Formula & Theory & Shear modulus [GPa] & Young's modulus [GPa] & experiment \\
\hline
cinnabar-type mercury selenide & r2SCAN+rVV10 & 14 & 36 & HgSe (F-43m): shear modulus 14.8 GPa (isotropic average of measured elastic constants) \\